Calculated properties

Si3C (P-3m1), +3% uniaxial strain along [11-20] by DFT-r2SCAN -> lowest Γ-point phonon frequency excluding acoustic modes (imaginary reported as negative) 94.67 1/cm
In2BNP2 (Cm) by DFT-HSE06 (remark: without LO-TO splitting) -> highest phonon wavenumber at q = 0 (without LO–TO splitting) 943 1/cm
Zn3PbSe3Te (#160) by DFT (LDA) -> mean atomic volume 26.3 Å³ per atom
Zr-Cu-In compound ZrCu2In (#47) by DFT-r2SCAN -> mean atomic volume 16.8 Å³ per atom [experimental value: ZrCu2In (Fm-3m): volume 16.15 Å³/atom (diffraction)]
Al2TeSe4 (#87) by PET-MAD-S 1.6 (machine-learned potential) -> bulk modulus K 23 GPa
Ti-V-W compound TiV4W (#216), -1% biaxial strain in the (001) plane by DFT-PBEsol (remark: without LO-TO splitting) -> highest phonon wavenumber at q = 0 (without LO–TO splitting) 406 1/cm
Zr-Cu compound Zr3Cu2 (#139) by PET-OMat-S (machine-learned potential) -> E_form -0.11 eV per atom
T′-La2CuO4 (I4/mmm), -2.25% biaxial strain in the (100) plane by DFT (LDA) -> density of states within about 0.2 eV of the Fermi energy 0.242 states/eV per atom, energy relative to the unstrained structure 10.28 meV atom⁻¹, mean in-plane stress σ∥ (positive = tensile) -5.431 GPa
CuGeF6 (#2), -1.5% biaxial strain in the (001) plane by SevenNet-0 (machine-learned potential) -> lowest Γ-point phonon frequency excluding acoustic modes (imaginary reported as negative) 84.71 1/cm
alpha-NaAlO2 (R-3m) by DFT-r2SCAN -> lattice parameter a 2.863 Å, cell length c 15.81 Å, crystal density 3.638 g/cc, mean nearest-neighbour distance 2.030 Å [experimental value: a = 2.868, c = 15.88 Å (α-NaFeO2 type), density 3.61 g/cm³ (α-NaFeO2 type, high-pressure form, synthesised at 110 kbar and 900 C)]
Ta6BSi2 (#189) by DFT-PBEsol -> E_form -0.49 eV per atom
ZrBiSe (Immm) by DFT-HSE06 -> E_form -0.89 eV per atom
strontium tin iodide (Sr2SnI6) (#12) by r2SCAN+rVV10 (remark: without LO-TO splitting) -> highest phonon wavenumber at q = 0 (without LO–TO splitting) 147 1/cm
Cr3Si (Fm-3m), -1.6% uniaxial strain along [001] by DFT-r2SCAN (remark: doubtful) -> lowest Γ-point phonon frequency excluding acoustic modes (imaginary reported as negative) 217.3 1/cm
AgYGe2S4 (#10) by DFT (LDA) (remark: doubtful: the gap is so narrow that the bands may be crossed or inverted) -> calculated minimum direct band gap 0.599 eV
Mn2Y2CSi2 (#12), at 1.5 GPa by HISS (remark: doubtful) -> mean atomic volume 17.4 Å³ per atom
SiC (Imm2), +3% biaxial strain in the (001) plane, other dimensions held by GFN1-xTB (tight binding) -> energy relative to the unstrained structure 32.57 meV atom⁻¹, mean in-plane stress σ∥ (positive = tensile) 13.48 GPa
TiVC (Pmn21) by DFT-r2SCAN -> density of states within about 0.2 eV of the Fermi energy 0.496 states/eV per atom, direction-averaged ωp 3.359 eV, bulk resistivity × MFP, directional mean 14.68 10⁻¹⁶ Ω m²
Sr-Pd-Cu compound SrPdCu2 (#166) by r2SCAN+SOC (remark: doubtful) -> density of states within about 0.2 eV of the Fermi energy 0.366 states/eV per atom
Ba-Bi compound BaBi (#189) by M05-2X -> calculated minimum direct band gap 3.175 eV
Ba3Ca4O7 (Immm), on the lattice of Ba3Sr4O7 by r2SCAN+D4 -> calculated minimum direct band gap 2.864 eV
magnesium beryllium tin arsenide (MgBeSn2As4) (#82) by DFT-PBEsol -> mh* (harmonic average over directions) 0.120 m_0, Hill shear modulus 29.21 GPa, Hill Young's modulus EH 75.13 GPa, C11 81.34 GPa, C12 46.51 GPa
wurtzite BeO (#186), +2% biaxial strain in the (10-10) plane by WC -> energy relative to the unstrained structure 7.580 meV atom⁻¹, mean in-plane stress σ∥ (positive = tensile) 9.169 GPa
ordered GaSe0.75S1.25 (#1), -2.4% biaxial strain in the (001) plane by DFT-PBEsol -> mean atomic volume 22.1 Å³ per atom